Computed values

orthorhombic AuNaO2 (Cmcm), Co on the Au site (CoAu), 1 out of 8 by r2SCAN -> lattice constant a 3.542 Å, lattice constant b 11.19 Å, lattice constant c 5.829 Å, mean distance from the doped site to its 4 nearest neighbours 1.829 Å, change in volume per atom -1.500 %
orthorhombic Pt2Co4MoTa (Amm2), Ni on the Co site (NiCo) (site 2 of 2), 1 out of 16 by PBEsol (remark: doubtful: the cells may be in different spin or electronic states, so their differences needn't come from the stated change) -> lattice constant a 4.205 Å, lattice constant b 5.382 Å, lattice constant c 8.961 Å, mean distance from the doped site to its 12 nearest neighbours 2.612 Å, change in volume per atom 0.287 %
rhombohedral Ni2MoSi3 (R3m), Sb on the Si site (SbSi) (site 2 of 3), 1 out of 12 by r2SCAN -> lattice constant a 3.787 Å, lattice constant c 20.42 Å, mean distance from the doped site to its 4 nearest neighbours 2.443 Å, change in volume per atom 3.500 %
monoclinic BiSbS3 (C2/m) by HSE06+D3 -> lattice constant a 14.45 Å, lattice constant b 3.828 Å, lattice constant c 9.506 Å, density 5.412 g/cm³, mean distance to the nearest neighbour 2.512 Å, β of the conventional cell 95.00 °
rhombohedral Al3RhCa2 (R-3m), Ta on the Ca site (TaCa), 1 out of 8 by r2SCAN -> lattice constant a 5.477 Å, lattice constant c 13.12 Å, mean distance from the doped site to its 16 nearest neighbours 3.140 Å, change in volume per atom -3.306 %
cubic InCa6O8 (Fm-3m) by r2SCAN -> lattice constant a 9.538 Å
rhombohedral Zr2PS2 (R-3m) by r²SCAN+D3(BJ) -> lattice constant a 3.674 Å, lattice constant c 26.68 Å
Mg15PbGe8 (I-4m2) by r2SCAN -> lattice constant a 8.496 Å, lattice constant c 13.91 Å
tetragonal TiMgLi2O4 (I-4m2) by r2SCAN -> lattice constant a 4.033 Å, lattice constant c 8.718 Å
orthorhombic Al2Fe (Fddd), Rh on the Fe site (RhFe), 1 out of 16 by r2SCAN (remark: doubtful) -> lattice constant a 4.655 Å, lattice constant b 7.826 Å, lattice constant c 8.639 Å, mean distance from the doped site to its 10 nearest neighbours 2.624 Å, change in volume per atom 4.579 %
rhombohedral Sn2In3AgS8 (R3m), P on the Sn site (PSn) (6-fold site), 1 out of 4 by r2SCAN -> lattice constant a 7.726 Å, lattice constant c 19.31 Å, mean distance from the doped site to its 6 nearest neighbours 2.593 Å, change in volume per atom -0.312 %
rhombohedral ordered AlP0.25As0.25Sb0.5 (R3m) by r2SCAN -> lattice constant a 4.156 Å, lattice constant c 40.84 Å
rhombohedral Ru15SSi16 (R3) by r2SCAN -> lattice constant a 13.24 Å, lattice constant c 8.283 Å
orthorhombic Zn2Ir3Y3Mg (Amm2) by r2SCAN -> lattice constant a 3.984 Å, lattice constant b 12.29 Å, lattice constant c 7.119 Å, density 9.509 g/cm³, mean distance to the nearest neighbour 2.727 Å, shortest distance between two atoms 2.622 Å
tetragonal CaSO4 (I4_1/a), Ag on the Ca site (AgCa), 1 out of 8 by r2SCAN -> lattice constant a 4.839 Å, lattice constant c 11.72 Å, mean distance from the doped site to its 8 nearest neighbours 2.505 Å, change in volume per atom 0.359 %
hexagonal Al2RuHf6 (P-62m) by r2SCAN -> lattice constant a 7.937 Å, lattice constant c 3.277 Å
rhombohedral Zr3N4 (R-3m), P on the N site (PN) (3-fold site), 1 out of 28 by r2SCAN -> lattice constant a 3.459 Å, lattice constant c 25.61 Å, mean distance from the doped site to its 3 nearest neighbours 2.574 Å, change in volume per atom 2.562 %
Sn2Ge2SSe7 (P1), Al substituting for Ge (next to 6 Se), 1 in 4 by r²SCAN+D3(BJ) -> lattice constant a 3.669 Å, lattice constant b 6.373 Å, lattice constant c 12.90 Å, mean distance from the doped site to its 6 nearest neighbours 2.574 Å, change in volume per atom -0.518 %
RbTlBr3 (R-3) by r2SCAN -> lattice constant a 8.381 Å, lattice constant c 19.04 Å
hexagonal In3AuRh2Y3 (P-62m), Cd on the In site (CdIn), doped with 16.7% cadmium by r2SCAN (remark: doubtful: the k-mesh, or the interpolation on it, may be too coarse) -> lattice constant a 7.628 Å, lattice constant c 3.877 Å
orthorhombic ordered Sn0.5Ge0.5Te (Fdd2) by r2SCAN -> lattice constant a 8.663 Å, lattice constant b 12.38 Å, lattice constant c 9.158 Å
monoclinic IrRu (Cm) by r2SCAN -> lattice constant a 16.57 Å, lattice constant b 2.719 Å, lattice constant c 6.400 Å
monoclinic ordered InTe0.25Se0.5S0.25 (Pm) by r²SCAN+D3(BJ) -> lattice constant a 7.020 Å, lattice constant b 4.065 Å, lattice constant c 17.10 Å
KAs4O6Br (P6/mmm) by r2SCAN -> lattice constant a 5.267 Å, lattice constant c 9.029 Å [experimental value: a = 5.26, c = 8.97 Å (diffraction)]
monoclinic ordered Hf1.5Zr0.5N (C2/m), C on the N site (CN) (next to 4 Hf and 2 Zr), 1 out of 12 by r2SCAN -> lattice constant a 11.83 Å, lattice constant b 3.245 Å, lattice constant c 11.23 Å, mean distance from the doped site to its 6 nearest neighbours 2.285 Å, change in volume per atom 0.450 %
trigonal CdI2 (P-3m1) by r²SCAN+D3(BJ) -> lattice constant a 4.256 Å, lattice constant c 34.62 Å
hexagonal Ni7Ge4 (P-6m2) by r2SCAN -> lattice constant a 3.937 Å, lattice constant c 9.928 Å
MgSc4ZnO8 (R3m) by HSE06 -> lattice constant a 6.202 Å, lattice constant c 14.88 Å
monoclinic CdPbS2 (Cm) by r2SCAN -> lattice constant a 21.01 Å, lattice constant b 4.035 Å, lattice constant c 6.999 Å, β of the conventional cell 109.5 °
rhombohedral ZnRh4Sc3 (R-3m) by r2SCAN -> lattice constant a 4.458 Å, lattice constant c 21.79 Å
BaMgGa3, (100) film, about 14 Å thick by PBEsol -> lattice constant a 4.503 Å, lattice constant b 11.35 Å, mean distance to the nearest neighbour 2.806 Å, height between the outermost atoms 11.72 Å
spinel GeCu2O4, Co on the Cu site (CoCu), 1 out of 8 by r2SCAN (remark: not the ground state) -> lattice constant a 5.605 Å, lattice constant c 9.426 Å, mean distance from the doped site to its 4 nearest neighbours 2.005 Å, change in volume per atom -1.853 %